Computed values

ZnRuGa (Pmmm)
functional: HSE
volume: 16.7 Å³/atom

TaAl (P-6m2)
functional: GGA-PBEsol
volume: 16.8 Å³/atom

MgScZr (P4/nmm)
functional: optB88-vdW
volume: 23.0 Å³/atom

CdLuNO (Pmma)
functional: rev-vdW-DF2
volume: 15.4 Å³/atom

chromium mononitride (CrN) (I4/mmm)
functional: AM05
volume: 8.4 Å³/atom
expt.: CrN (Fm-3m): volume 8.92 Å³/atom (diffraction)

ScPdCuSn (F-43m)
functional: LDA
volume: 16.1 Å³/atom

BeZnSe₂ (I-42d)
functional: GGA-PBEsol
volume: 19.5 Å³/atom

IrRh₃ (I4/mmm)
functional: GGA-PBEsol
volume: 13.6 Å³/atom

SiCl3 (R-3), at 8 GPa
functional: LDA
volume: 19.4 Å³/atom

KInTe2 (I-4m2)
functional: GGA-PBEsol
volume: 35.5 Å³/atom
expt.: KInTe2 (I4/mcm): volume 33.78 Å³/atom (296 K, diffraction)

Zn₂LaCu (F-43m)
functional: MACE-MPA-0 (machine-learned potential)
volume: 20.1 Å³/atom

In₂AlP₂As (Cm)
functional: GGA-PBEsol
volume: 24.5 Å³/atom